DFT results

| formula | space group | system | method | remark | result | experimental value |
|---|---|---|---|---|---|---|
| CuAgPO3 | Pc, No. 7 | - | DFT (r2SCAN) | - | hole mass (harmonic mean over directions) 2.102 m_e; shear modulus (Hill average) 17.34 GPa; Young's modulus (Hill average) 44.27 GPa; Poisson's ratio (Hill average) 0.276; longitudinal speed of sound in a polycrystal 3.472 km/s | - |
| Mn2FePd6 | Fmmm, No. 69 | applied [100]–[010] shear of +3% | DFT (PBEsol) | not the ground state | density of states within about 0.2 eV of the Fermi level 0.859 states/eV per atom; spin polarisation near the Fermi level -30.65 %; largest spin moment on one atom 3.663 μB; energy relative to the unstrained cell 3.801 meV/atom; shear stress 2.837 GPa | - |
| Al8P5As3 | Amm2, No. 38 | - | DFT (PBEsol) | - | volume 21.3 Å³ per atom | - |
| CrIr3 | P63/mmc, No. 194 | uniaxial [0001] strain of +2.25% | DFT (LDA) | doubtful | energy relative to the unstrained cell 12.49 meV/atom; uniaxial stress, positive in tension 13.54 GPa | - |
| wurtzite GaP | P63mc | - | hybrid DFT (HSE06) | - | calculated smallest direct gap 2.175 eV; hole mass (harmonic mean over directions) 0.285 m_e | GaP (cubic, F-43m): hole mass 0.6 m_e; GaP (wurtzite, P63mc): band gap 2.13 eV (nanostructure, 4 K) |
| fergusonite LuNbO4 | C2/c | +2% uniaxial strain along [010], other dimensions held | MACE-MPA-0+D3(BJ) (machine-learned potential) | - | energy relative to the unstrained cell 3.301 meV/atom; uniaxial stress, positive in tension 4.300 GPa | - |
| Mn4CoPtNi4 | P4/m | +2% biaxial strain in the (001) plane | DFT (PBEsol) | not the ground state | net moment 1.64 μB per atom | - |
| KScRu2O6 | P4/mmm, No. 123 | - | DFT (PBEsol) | - | volume 11.3 Å³ per atom | - |
| CdPb4S3Se2 | I4/mmm, No. 139 | - | HISS+SOC | - | calculated smallest direct gap 0.978 eV | - |
| Cd3STe2 | Imm2, No. 44 | - | DFT (r2SCAN) | - | lattice constant a 4.486 Å; lattice constant b 13.46 Å; lattice constant c 6.291 Å; density 5.458 g/cm³; mean distance to the nearest neighbour 2.651 Å; shortest distance from Cd to its first shell of neighbours 2.552 Å | - |
| K2AgAuS2 | P-6m2, No. 187 | P-6m2-ordered, unlike-pair fraction 50% | DFT (PBEsol) | - | density 5.096 g/cm³; mean distance to the nearest neighbour 2.756 Å; lattice constant a 8.531 Å; lattice constant c 9.246 Å | - |
| SrCu2Se4 | I41/a, No. 88 | biaxially strained by +3.6% in the (001) plane | optPBE-vdW | - | energy relative to the unstrained cell 8.022 meV/atom; mean in-plane stress, positive in tension 1.439 GPa | - |